[vdW-DF-C09] Ag1 Ca1 (space group Cmcm), (100) surface plane, 4.1 Å thick film: surface energy per unit area = 1.03 J/m2
[MACE-MPA-0 (machine-learned potential)] Ba3SrO2I4 (space group Cm): mean atomic volume = 36.2 Å³/atom
[PBEsol] wurtzite ZnS (space group P63mc): average electronic part of the relative permittivity = 5.993, static refractive index n(0) averaged over directions = 2.448, birefringence Δn (ne − no) = 0.026 [measured: ZnS (cubic, F-43m): refractive index 2.35 (at 633 nm, bulk); ZnS (sphalerite, F-43m): electronic permittivity 5.2; ZnS (wurtzite, P63mc): size of the birefringence 0.004 (single crystal, at 1400 nm)]
[revPBE] tetragonal CrB: E_f = -0.53 eV per atom [measured: CrB (orthorhombic, Cmcm): formation enthalpy -78.9 kJ/mol (298 K)]
[LDA] β-Co, (110) surface plane, 6.1 Å thick film (remark: doubtful: it includes the strain energy of another functional's geometry): surface energy per unit area = 3.92 J/m2 [measured: Co (Fm-3m): mean surface energy 2.282 J/m² (high temperature, near melting point)]
[SCAN] Sr4MoWCr2O12 (space group I4/mmm) (remark: not the ground state; doubtful): near-Fermi-level density of states (DOS, window half-width ≈ 0.4 eV) = 0.158 states/eV per atom, spin polarization P close to the Fermi level = -68.74 %, max. atomic spin moment ms = 2.673 μ_B
[MACE-MPA-0 (machine-learned potential)] Li1 Na1 O6 Ta2 (space group R3): mean atomic volume = 12.5 Å³/atom
[HSE06@PBE] K2GeF6 (space group P-3m1): calculated minimum direct energy gap = 8.510 eV
[PET-MAD-S 1.6 (machine-learned potential)] Ga2 Th1 (space group P6/mmm), Si_Ga defect, -0.75% biaxial strain in the (0001) plane, 1/16 doping: substitution energy = 0.06 eV
[PBEsol] Co1 Ni1 Ru2 (space group Pmmm), Fe_Ru defect, 25% Fe substitution: near-Fermi-level density of states (DOS, window half-width ≈ 0.4 eV) = 1.330 states/eV per atom, spin polarization P close to the Fermi level = -2.41 %, total spin moment per cell = 4.497 μ_B, max. atomic spin moment ms = 2.320 μ_B
[LDA] CdP2SnS6 (space group R-3), sheet, 3 layers (remark: doubtful): conduction band minimum below the vacuum level = 4.27 eV
[PBE] gamma-CuBr (space group F4̄3m), (110) surface plane, 8.1 Å thick film (remark: doubtful: this method may have relaxed the cell to another structure than the given one): calculated VBM–CBM gap = 1.60 eV [measured: bulk CuBr (F-43m): band gap 3.07 eV (1.6 K)]